Zr3Ta3SiGe2 (space group P-6, No. 174) by HISS → volume 18.1 Å³/atom
LuZnPO (space group C2/m, No. 12) by DFT (r2SCAN) → volume 15.8 Å³/atom
Ba4Ni7PtP12 (space group P-1) by DFT-PBEsol → volume 19.6 Å³/atom
LiSbO2 (space group P2_1/m, No. 11) by DFT-PBEsol → volume 14.4 Å³/atom
AgCuIn2TeS3 (space group Cm, No. 8) by PET-MAD-S 1.6 (machine-learned potential) → volume 24.8 Å³/atom
Na2PtS2 (space group Cmc2_1, No. 36) by DFT (r2SCAN) → volume 20.0 Å³/atom
Nb2VGe6 (space group C222, No. 21) by SG4 → volume 15.3 Å³/atom
Ba2Ga2O5 (space group C2/m) by MACE-MPA-0 (machine-learned potential) → volume 15.7 Å³/atom
Cd4Hg2Se5Te (space group Cm, No. 8) by DFT-PBEsol → volume 29.4 Å³/atom
BaMgAg (space group I4/mmm) by N12 → volume 31.6 Å³/atom
AgCd (space group Pm-3m) by DFT (r2SCAN) → volume 18.8 Å³/atom [experimental value: volume 18.46 Å³/atom (diffraction)]
Y3C (space group Immm) by HSEsol → volume 25.2 Å³/atom